Computed values

Compound & Space group & System & expt. & Theory & Result \\
\hline
rhombohedral elemental antimony & - & pressurized to 2 GPa & - & GGA-PBEsol & ΔV/V_0 -3.948 % \\
sodium indate & R-3m & (0001) in-plane biaxial strain of +3.6% & - & SevenNet-l3i5 (machine-learned potential) & atomic volume 14 A^3/atom \\
O3-NaRhO2 & - & - & - & SCAN & ΔE_f -1.5 eV atom⁻¹ \\
rock salt magnesium monosulfide & Fm-3m & (001) in-plane biaxial strain of +1% & - & GGA-PBEsol & electron effective mass m* 0.35 m₀ \\
B2 ruthenium monoaluminide & - & pressurized to 3 GPa & RuAl (Pm-3m) at ambient pressure: shear modulus 106 GPa (polycrystal, experimental column of Table 8), Young's modulus 271 GPa (polycrystal, experimental column of Table 8) & GGA-PBEsol & mean density of states in a window of roughly ±0.2 eV centred on E_F 0.758 states/eV per atom; average Fermi velocity 5.775 10⁵ m/s; shear modulus (VRH average) 121.8 GPa; modulus of elasticity (Hill average) 311.3 GPa; elastic stiffness coefficient c11 359.8 GPa; elastic stiffness coefficient c12 170.4 GPa \\
barium hydride nitride & R-3m & (0001) in-plane biaxial strain of -0.5% & unstrained Ba2NH (R-3m): volume 23.97 Å³/atom (293 K, diffraction) & GGA-PBEsol & atomic volume 23 A^3/atom \\
magnesium germanium nitride & R-3m & - & MgGeN2 (Pna21): band gap 4.28 eV (film, optical transmittance) & HSE06@PBE & calculated lowest direct band-gap energy E_dir 4.159 eV \\
rock salt barium monoselenide & Fm-3m & pressurized to 4 GPa & BaSe (Fm-3m) at ambient pressure: band gap 3.7 eV & B3PW91 & calculated electronic band gap 3.0 eV \\